First-principles data

| Formula | Symmetry | System | Method | Remark | Result | experimental value |
|---|---|---|---|---|---|---|
| VP | I41md | - | PBEsol+DMFT | - | largest long-lived d-shell local moment in the paramagnetic state 0.097 μ_B; largest instantaneous d-electron local moment 1.841 μ_B; quasiparticle mass renormalisation 1.235 | - |
| SrAg2BiF8 | P-1 | - | SevenNet-l3i5 (machine-learned potential) | - | incompressibility 48 GPa | - |
| C$_{2}$H$_{6}$Cd | No. 14 | - | HSE06+D3(BJ) | - | calculated bandgap energy 4.79 eV | - |
| HfTiNi | No. 62 | - | HSE | doubtful: the average over energy may be far from the value at the Fermi level itself, and can even change the other way | density of states within about 0.4 eV of the Fermi energy 0.429 states/eV per atom | - |
| β′-TaRu | - | under 12 GPa pressure | WC | - | density of states within about 0.2 eV of the Fermi energy 0.973 states/eV per atom; avg. Fermi velocity v$_{F}$ 5.097 10⁵ m/s | - |
| Mg$_{2}$MnPN$_{4}$ | No. 42 | - | GGA-PBEsol | - | incompressibility 164 GPa | - |
| Au$_{2}$Sn | No. 225 | - | PET-OMat-S (machine-learned potential) | - | incompressibility 69 GPa | - |
| NbOI$_{2}$ | No. 12 | - | SCAN+rVV10 | - | calculated bandgap energy 0.92 eV | NbOI2 (C2): optical gap = 1.74 eV (nanostructure, 100 nm, optical absorption) |
| Pt2Ni3Pb4 | P3m1 | - | LDA | - | density of states within about 0.2 eV of the Fermi energy 0.505 states/eV per atom | - |
| Cs$_{2}$YBiS$_{4}$ | No. 10 | - | r²SCAN | - | m$_{e}$* 0.40 m_e | - |
| FePd$_{6}$Cu | No. 123 | - | GGA-PBEsol | - | volumetric mass density 11.33 g cm⁻³; mean nearest-neighbour distance 2.689 angstrom; length of lattice vector a 3.823 angstrom; c 7.598 angstrom; mean distance d$_{avg}$ of the 12 nearest atoms from the Pd site 2.698 angstrom | - |
| RhCo$_{3}$C | No. 221 | - | RPA@PBEsol | doubtful: it includes the strain energy of another functional's geometry | E$_{form}$ 0.29 eV atom⁻¹ | - |
| Al$_{3}$N$_{2}$As | No. 36 | biaxial ε$_{∥}$ = +2.25%, (001) plane | HSE | - | m$_{e}$* 0.32 m_e | - |
| AuAg | No. 11 | - | HSE | doubtful | avg. Fermi velocity v$_{F}$ 12.49 10⁵ m/s | - |
| TaS$_{2}$ | - | 2D sheet | GGA-PBEsol | - | lowest zone-center optical phonon frequency (negative if imaginary) 226.5 cm⁻¹ | - |
| Y4Ag2ZnGa | R-3m | - | HSEsol | - | calculated bandgap energy 0.00 eV | - |
| WSn$_{2}$S$_{6}$ | No. 12 | - | r²SCAN+rVV10 | - | minimum first-shell distance around W 2.378 angstrom; maximum first-shell W–neighbour separation r$_{max}$ 2.462 angstrom | - |
| SrBaSb | No. 139 | - | GGA-PBEsol | - | E$_{form}$ -0.87 eV atom⁻¹ | - |
| TlSe-type InGaSe$_{2}$ | No. 140 | +3.6% biaxial (001) strain at constant perpendicular cell length | r²SCAN | - | mean nearest-neighbour distance 2.621 angstrom; minimum first-shell distance around Ga 2.440 angstrom; maximum first-shell Ga–neighbour separation r$_{max}$ 2.440 angstrom | - |
| Cu$_{2}$CdGeS$_{4}$ | No. 5 | - | GGA-PBEsol | - | cell volume per atom 19.5 Å^3/atom | Cu2CdGeS4 (Pmn21): volume = 19.85 Å³/atom (diffraction) |
| C$_{18}$H$_{8}$N$_{4}$O$_{2}$ | No. 14 | under 4 GPa pressure | r²SCAN+D3(BJ) | - | length of lattice vector a 3.440 angstrom; lattice constant b 8.836 angstrom; c 17.56 angstrom; volumetric mass density 1.950 g cm⁻³; mean nearest-neighbour distance 1.188 angstrom; minimum first-shell distance around H 1.077 angstrom | C18H8N4O2 (P21/c): a = 3.893 Å (single crystal, 296 K, single-crystal X-ray diffraction, on the paper's own axes) |
| Sn$_{2}$SeTe | No. 31 | lattice parameters set to Ge$_{2}$SeTe values | LDA | - | density of states within about 0.2 eV of the Fermi energy 0.083 states/eV per atom | - |
| ZrV$_{2}$CrC$_{4}$ | No. 160 | - | SevenNet-l3i5 (machine-learned potential) | - | cell volume per atom 9.8 Å^3/atom | - |
| AsS | No. 15 | under 1.5 GPa pressure | HSE06+D3(BJ) | - | calculated min. direct gap 1.992 eV; harmonic mean of the directional hole effective masses 0.615 m_e | - |
| In$_{2}$Al$_{2}$Ga$_{2}$Te$_{5}$Se | No. 8 | - | HSE06+D3 | - | length of lattice vector a 18.00 angstrom; lattice constant b 4.106 angstrom; c 10.73 angstrom; volumetric mass density 4.931 g cm⁻³; mean nearest-neighbour distance 2.613 angstrom; interaxial angle β in the conventional cell 104.6 ° | - |
| VPt7 | Fm-3m | - | PBEsol+SOC | - | density of states within about 0.2 eV of the Fermi energy 1.366 states/eV per atom; maximum atom-resolved spin moment 1.241 μ_B; maximum on-site orbital magnetic moment (absolute value) 0.062 μ_B | - |
| NaLiCoS2 | Cm | - | r²SCAN | - | incompressibility 45 GPa | - |
| SrAg$_{4}$Ge$_{3}$ | No. 123 | - | HSE | - | density of states within about 0.2 eV of the Fermi energy 0.309 states/eV per atom | - |
| Pb$_{5}$SnS$_{3}$Te$_{3}$ | No. 156 | - | r²SCAN | - | harmonic mean of the directional hole effective masses 0.170 m_e; median photon energy hν for optical transitions 2.478 eV | - |
| Cu$_{3}$As | No. 223 | - | r²SCAN | - | calculated bandgap energy 0.00 eV | - |
| MgGeO2 | I4mm | - | rev-vdW-DF2 | - | E$_{form}$ -1.93 eV atom⁻¹ | - |
| TaNb$_{2}$Al$_{12}$ | No. 8 | - | r²SCAN | - | volumetric mass density 4.572 g cm⁻³; mean nearest-neighbour distance 2.672 angstrom; length of lattice vector a 5.358 angstrom; lattice constant b 17.94 angstrom; c 5.306 angstrom; interaxial angle β in the conventional cell 100.4 ° | - |